Computed values

## rhombohedral Li2CN2 (R-3m)
HSE06 results
calculated minimum direct band gap: 5.56 eV

## rhombohedral CsK2Cu3As2 (R-3m)
HSE06 results
calculated minimum direct band gap: 1.93 eV

## buetschliite (K2Ca(CO3)2)
HSE06 results
calculated minimum direct band gap: 6.35 eV

## half-Heusler YNiBi (F-43m)
HSE06 results
calculated minimum direct band gap: 1.24 eV

## Nb2O2Cl3F (C2)
HSE06 results
calculated minimum direct band gap: 1.82 eV

## NbSeS3 (P-1)
HSE06 results
calculated minimum direct band gap: 1.57 eV

## orthorhombic BaPbLaF7 (Imm2)
r2SCAN results
calculated minimum direct band gap: 5.94 eV

## paratellurite (TeO2)
HSE06 results
calculated minimum direct band gap: 4.20 eV
calculated energy gap including spin-orbit interaction: 4.06 eV
theoretical density: 5.75 g/cm3
E_compound − E_competing phases: 12 meV per atom
expt.: smallest direct gap = 3.79 eV (alpha-TeO2 (paratellurite), powder, diffuse reflectance spectroscopy), optical gap = 3.5 eV, density = 5.89 g/cm³ (288 to 298 K)